DFT results

| formula | symmetry | case | functional | remark | calculated energy band gap [eV] | measured |
|---|---|---|---|---|---|---|
| C8H5ClN4 | No. 2 | - | HISS | - | 4.14 | - |
| SrGaBi2 | No. 123 | - | DFT-PBEsol | - | 0.00 | - |
| ordered Ge0.125Si0.875 | No. 115 | - | GFN1-xTB (tight binding) | - | 0.35 | - |
| C4O2S4 | P21/c | at 1.5 GPa | HSE06+D3 | - | 3.43 | - |
| Hf5Pd | No. 65 | +1% [100] uniaxial strain | vdW-DF2 | - | 0.00 | - |
| MnS | I-4m2 | - | LDA (VWN) | - | 0.95 | - |
| Ba2STe | P4/nmm | - | HLE17 | - | 2.19 | - |
| beta-SnSe | Cmcm | +3% biaxial strain in the (001) plane, other dimensions held | M06-SX | - | 0.96 | unstrained SnSe (orthorhombic layered (GeS type), Pnma): band gap = 0.8 eV (single crystal, 300 K, optical reflectance) |
| Pd2CoNiGe2 | No. 115 | - | DFT (LDA) | - | 0.00 | - |
| CuSnCl3 | No. 6 | - | DFT-r2SCAN | - | 2.11 | - |
| ordered Hf0.5Ti0.5SnS4 | No. 156 | - | DFT (LDA) | - | 0.44 | - |
| HfRhP | No. 62 | - | DFT-PBEsol | - | 0.00 | - |
| Sr2ZrTaO6 | No. 225 | - | r²SCAN+SOC | - | 0.00 | - |
| Ti6Fe2Co3Ir | No. 107 | - | DFT-r2SCAN | doubtful | 0.00 | - |
| Li10SiP2Se12 | No. 105 | - | DFT (LDA) | - | 1.35 | - |
| HfRuRhIn | No. 215 | (111) in-plane biaxial strain of +3% | WC | - | 0.00 | - |